First-principles data

Within PBEsol, BaHfO2Cl2 (P4mm) (remark: doubtful) is found to have a hole mass (harmonic mean over directions) of 1.457 m_e.

Within PBEsol, hafnium zirconate (Pc) ((001) biaxial strain, ε = -1.6%) is found to have a volume of 10.9 Å³/atom.

When VRu (Pm-3m) is measured, the volume is 13.50 Å³/atom (diffraction). B2 VRu (Pm-3m) was studied in r²SCAN, where its volume equals 13.4 Å³/atom.

Within RPBE, PdPtSi2 (Pmn2_1) (remark: doubtful: it includes the strain energy of another functional's geometry) is found to have a formation energy of -0.55 eV/atom.

Within PBE, NiSrGe (Pnma) is found to have a largest spin moment on one atom of 0.000 μB.

Within PBE, Nb2Ti5N7 (C2/m) (C2/m-ordered, unlike-pair fraction 33%) is found to have a volume of 9.9 Å³/atom.

Ti4CN3 (Pmmm) (3 GPa) was studied in PBEsol, where its longest distance from C to its first shell of neighbours equals 2.121 Å and its change in volume equals -0.997 %.

Ge5Si (P3m1) (at 1.5 GPa) was studied in PBE, where its lowest optical phonon at the zone centre (negative if imaginary) equals 55.52 cm⁻¹.